PET-OMAD-S (machine-learned potential) predicts that Sc₅GaN₆ (Pmmm) has a mean atomic volume of 11 Å^3/atom.

HSE06 gives KAuTe2 (P4/mbm) a calculated direct gap E_g,dir of 1.652 eV and a reciprocal of the direction-averaged inverse hole effective mass of 0.856 m_0.

r2SCAN predicts that aluminum orthoarsenate (P2/c) has a mass density of 5.218 g/cc, a mean NN distance of 1.807 Å, an a of 4.284 Å, a unit cell dimension b of 5.251 Å, a length of lattice vector c of 4.697 Å and a lattice parameter β (conventional cell) of 92.00 degrees. When AlAsO4 (P3121) is measured, the density is 3.25 g/cm³.

PBEsol gives ZrNbV₂N₄ (Pmm2) a mean atomic volume of 10 Å^3/atom.

TPSSh gives B20 ruthenium monosilicide (uniaxial strain ∥ [110]: +0.5%) a calculated direct gap E_g,dir of 0.789 eV. In experiments on unstrained RuSi (P213), the band gap is 0.26 eV (electrical transport).

r²SCAN+rVV10 predicts that Pb₃SnSe₃S (Cm) has a mean atomic volume of 28 Å^3/atom.

PET-OMat-S+D3(BJ) (machine-learned potential) gives AlGaS2 (Cm) (remark: without LO-TO splitting) an ω_max(Γ) of 468 cm^-1.

r2SCAN predicts that In₂Al₂As₃Sb (R3m) (uniaxial strain ∥ [11̄00]: +3%) has a mean atomic volume of 28 Å^3/atom.

GFN1-xTB (tight binding) predicts that Ge (P21/m) has a mean atomic volume of 25 Å^3/atom. When Ge (Fd-3m) is measured, the volume is 22.63 Å³/atom (diffraction).

PET-OMat-S (machine-learned potential) gives cubic zinc dioxide (under biaxial strain of +1% in the (001) plane) a mean atomic volume of 10 Å^3/atom.

PET-MAD-S 1.6 (machine-learned potential) gives BaPdLiIn (R3m) a minimum optical phonon frequency ω_min at the Γ point (imaginary modes negative) of 61.16 cm^-1.

r2SCAN gives Zr₃Pd₄BiAs₃ (I222) a maximum zone-centre phonon frequency ω_max of the modelled cell of 244.4 cm^-1 and a mixing energy relative to Zr₃Pd₄As₄ and Zr₃Pd₄Bi₄ in the I4̄2m structure of 23.04 meV atom⁻¹.

PBEsol gives Sc2Co3Ga (R-3m) (+1% uniaxial strain along [1-100], other dimensions held) a near-Fermi-level density of states (DOS, window half-width ≈ 0.2 eV) of 1.217 states/eV per atom, a strain energy of 1.092 meV atom⁻¹ and a tension-positive uniaxial stress of 2.522 GPa.

mBEEF predicts that LaAgO (P4/nmm) has a mean atomic volume of 22 Å^3/atom.

r2SCAN gives Mn₄Pt₄BiSb₃ (P4̄3m) a bulk elastic modulus of 113 GPa.

HSE06 gives Cd₃Zn₃S₅Se (P3m1) (at the lattice parameters of Mg₃Zn₃S₅Se) a calculated direct gap E_g,dir of 2.488 eV.

PET-OMAD-S (machine-learned potential) gives NbW (P4/nmm) a mean atomic volume of 17 Å^3/atom.

r2SCAN predicts that NbMoPt6 (P-6m2) has a mean atomic volume of 15 Å^3/atom.

PET-MAD-S 1.6 (machine-learned potential) predicts that ZrCu4Al (F-43m) has a heat of formation of -0.2 eV atom⁻¹.

HSE12 gives TiIrRhAl (I4̄m2) a calculated electronic band gap of 0.0 eV.

PBEsol predicts that Hg₃SSe₂ (P3m1) (remark: without LO-TO splitting) has an ω_max(Γ) of 264 cm^-1.

AM05 predicts that YAgSeS (P3m1) has a mean atomic volume of 24 Å^3/atom.

r2SCAN gives Ti2Rh2SbAs (P-4m2) a mass density of 7.718 g/cc, a mean NN distance of 2.581 Å, an a of 4.229 Å, a length of lattice vector c of 5.995 Å and a mean bond length between the Sb site and its 4 nearest neighbours of 2.625 Å.

r2SCAN gives SrCaGaSbO₆ (I4̄) a mean atomic volume of 12 Å^3/atom.

PET-MAD-S 1.6 (machine-learned potential) predicts that Ta2P3 (P-6m2) has a polycrystalline shear modulus in the Voigt-Reuss-Hill approximation of 87.61 GPa, an isotropic Young's modulus in the Voigt–Reuss–Hill (VRH) scheme of 219.2 GPa, a C11 of 223.9 GPa, a C12 of 52.84 GPa, a C13 of 112.6 GPa and a C33 of 409.4 GPa.

PBEsol predicts that TiMoC (Pmn21) (remark: doubtful) has a resistivity ρ at 300 K of 40 uOhm cm.

PBEsol predicts that NaCuSe (P6̄m2) has a heat of formation of -0.6 eV atom⁻¹.

r2SCAN gives AlInGa₂P₃As (Cm) a heat of formation of -0.5 eV atom⁻¹.

r2SCAN predicts that TiZrVSe₆ (R3) (at the lattice parameters of TiZrSnSe₆) has a near-Fermi-level density of states (DOS, window half-width ≈ 0.2 eV) of 0.409 states/eV per atom, a degree of spin polarisation around E_F of 67.62 % and a largest atomic spin magnetic moment of 1.526 Bohr magnetons.

BEEF-vdW predicts that beta-MoSi2 (P6222) (-1.2% biaxial strain in the (10-10) plane) has a strain energy of 6.353 meV atom⁻¹ and a direction-averaged in-plane stress σ_ip (positive for tension) of -6.194 GPa.

r²SCAN+D3(BJ) predicts that YLuGe₂O₇ (C2) (remark: doubtful: the cells may differ in a second way, such as a distortion that only some of them made, so their differences needn't come from the stated change) has a static dielectric constant κ of 10.

r2SCAN gives ceria (CeO2) (Fm-3m) (+1.5% biaxial strain in the (111) plane, other dimensions held) (remark: without LO-TO splitting) an ω_max(Γ) of 415 cm^-1. In experiments on unstrained CeO2 (cubic fluorite, Fm-3m), the highest zone-centre phonon is 464 cm⁻¹ (ceramic, 300 K, Raman scattering).